formula & space group & system & theory & remark & result & observed \\
\hline
trigonal Pb5Ge3O11 & P3 & - & r2SCAN meta-GGA & - & computed energy gap 2.84 eV & band gap = 3.2 eV (single crystal, approximate) \\
calcite-type CdCO3 & - & - & SCAN & - & computed direct gap Eg^dir 4.33 eV & - \\
rhombohedral CsIO3 & R3m & - & PBE0 & - & computed energy gap 5.27 eV & band gap = 4.2 eV (powder) \\
orthorhombic GeS & Pnma & on the r2SCAN+rVV10 structure & r2SCAN+rVV10 with independent particles and r2SCAN+rVV10's gap & at long wavelengths & index of refraction (n) 3.36; birefringence δ 0.0738 & refractive index = 3.267 (at 589 nm) \\
zinc-blende InP & F-43m & - & HSE06 hybrid DFT & - & Debye temperature 310 K & Debye temperature = 321 K \\
rhombohedral InF3 & R-3c & - & LAK & - & formation energy from the elements -2.99 eV per atom & formation enthalpy = -1189.9 kJ/mol (298 K) \\
tetragonal HgF & I4/mmm & - & r2SCAN meta-GGA & - & computed energy gap 1.71 eV & - \\
C14 YOs2 & - & - & optB86b-vdW & - & formation energy from the elements -0.32 eV per atom & formation enthalpy = -74.4 kJ/mol, or -0.257 eV/atom (powder, direct synthesis calorimetry at 1473 K) \\
γ-TiAl & P4/mmm & - & OFR2 & - & rigidity modulus μ of the isotropic aggregate 78.0 GPa; effective isotropic Young modulus Y 193 GPa; isotropic Poisson's ratio 0.239; elastic stiffness constant C11 220 GPa; elastic stiffness constant C12 62.0 GPa; elastic stiffness constant C13 89.5 GPa & TiAl (L1_0 (gamma), P4/mmm): Young's modulus = 174.1 GPa (polycrystal, 298 K, single-phase, composition off-stoichiometric, electropolished, tensile test); TiAl (γ, P4/mmm): shear modulus = 70.1 GPa, Poisson's ratio = 0.238 \\
EuMg2Sb2 & P-3m1 & on the r2SCAN+rVV10 structure & HISS & - & computed energy gap 1.27 eV & - \\
cyclohexasulfur (S) & - & - & BEEF-vdW & - & average volume per atom 29.8 A^3/atom & volume = 23.56 Å³/atom (183 K, diffraction) \\
Cs-I & - & - & HSE06+D3 & - & net spin moment 0.00 μB per atom & - \\
cubic LaV2Al20 & Fd-3m & - & MS2 & - & formation energy from the elements -0.23 eV per atom & - \\
rock-salt CsF & Fm-3m & - & HSE06+D3 & - & computed energy gap 7.38 eV & band gap = 9.9 eV \\
KAl3(SO4)2(OH)6 & R-3m & - & HSEsol & - & a-axis length 6.947 Å; lattice constant c 17.091 Å & a = 6.982, c = 17.32 Å (alunite) \\
tetragonal V5Si3 & - & - & revPBE & - & net spin moment 0.00 μB per atom & - \\
rock-salt BaO & - & on the r2SCAN structure & QSGW & - & computed direct gap Eg^dir 5.37 eV & smallest direct gap = 3.98 eV (NaCl type, single crystal, 2 K, direct gap at X point) \\
orthorhombic BaCoF4 & Cmc2_1 & - & PBE+U & in its own antiferromagnetic order & net spin moment 0.00 μB per atom & - \\
orthorhombic Fe3Al2Si4 & Cmcm & - & DFT (PBEsol) & - & formation energy from the elements -0.52 eV per atom & - \\
Li3NiCoMnO6 & C2 & - & PBE0 & - & computed direct gap Eg^dir 4.34 eV & - \\
orthorhombic Cs2Cd3Te4 & Ibam & - & MS2 & - & average volume per atom 38.5 A^3/atom & volume = 37.08 Å³/atom (diffraction) \\
NH4Cl phase III & - & - & optB88-vdW & - & average volume per atom 9.3 A^3/atom & - \\
rutile MnF2 & P4_2/mnm & - & r2SCAN+U & in its own antiferromagnetic order & net spin moment 0.00 μB per atom & - \\
CsVO3 & Pbcm & - & vdW-DF2 & - & average volume per atom 20.5 A^3/atom & volume = 19.11 Å³/atom (diffraction) \\
Ag2PdO2 & Immm & - & r2SCAN meta-GGA & - & formation energy from the elements -0.31 eV per atom & - \\
rhombohedral perovskite CsGeI3 & - & - & r2SCAN meta-GGA & - & lattice constant c 10.842 Å & a = 8.358, c = 10.61 Å (293 K, diffraction) \\
eulytine-type Bi4Ge3O12 & - & - & r2SCAN+D3 & - & average volume per atom 15.2 A^3/atom & volume = 15.34 Å³/atom (diffraction) \\
pyrite-type NiS2 & - & - & rVV10 & - & rigidity modulus μ of the isotropic aggregate 48.3 GPa; effective isotropic Young modulus Y 123 GPa; isotropic Poisson's ratio 0.276; elastic stiffness constant C11 147 GPa; elastic stiffness constant C12 64.0 GPa; elastic stiffness constant C13 64.0 GPa & - \\
D023 ZrAl3 & I4/mmm & - & r2SCAN0 & - & a-axis length 3.988 Å; lattice constant c 17.190 Å & a = 4.007, c = 17.286 Å (D0_23) \\
orthorhombic BeAl2O4 & Pnma & - & r2SCANh & of the electrons alone, at long wavelengths & index of refraction (n) 1.71; birefringence δ 0.00503 & refractive index = 1.748 (chrysoberyl, natural mineral), size of the birefringence = 0.009 (chrysoberyl, single crystal, at 589 nm) \\
monoclinic As2Te3 & - & - & PBE0 & - & formation energy from the elements 0.01 eV per atom & formation enthalpy = -37.7 kJ/mol (monoclinic, 298.15 K) \\
marcasite-type OsP2 & - & on the r2SCAN structure & mBJ & - & computed direct gap Eg^dir 1.27 eV & - \\